HSE run on LiBa3Cu2Se2SF3 (Pmmn, #59) finished: volume = 20.4 Å³ per atom
r2SCAN+rVV10 run on Na5WSbSe8 (Pnc2, #30) finished: calculated density = 4.30 g/cm³, formation energy ΔE_cp relative to the most competing phases = 34 meV atom⁻¹, crystal binding energy relative to isolated atoms = 3.38 eV/atom
r2SCAN+U+rVV10 run on LiTiV2F15 (R3c, #161) finished: layer exfoliation energy = 31.4 meV/Å^2
r²SCAN run on TiSiAs (Pnma, #62) finished: computed VBM–CBM gap = 0.00 eV
rev-vdW-DF2 run on CuPt3AlSn3Te4 (P1) finished: volume = 23.0 Å³ per atom
HSE06+D3 run on ordered GaTe0.5Se0.5 (Pmma, #51) finished: computed smallest direct band-gap energy E_g,dir = 0.94 eV, computed band gap including spin-orbit coupling = 0.86 eV, calculated density = 5.46 g/cm³, formation energy ΔE_cp relative to the most competing phases = 19 meV atom⁻¹; vs measured: GaTe0.5Se0.5 (alloy, monoclinic, C2/m): band gap 1.8 eV (nanostructure, photoluminescence)
HSE run on CdBeSe2 (Pna21, #33), carriers: holes finished: HSE06 hole effective mass along the lightest direction = 0.46 m_0, largest eigenvalue of the HSE06 hole effective mass tensor = 1.28 m_0, assured HSE06 hole DOS effective mass = 0.68 m_0, hole Fermi surface complexity factor (HSE06) = 0.9, assured hole Fermi surface complexity factor (HSE06) = 0.9, minimum same-k energy spacing between the topmost valence band and the next near the valence band maximum in HSE06 = 0.04 eV
r2SCAN+rVV10 run on K3ScBr6 (C2/c) finished: magnetic moment = 0.00 μ_B/atom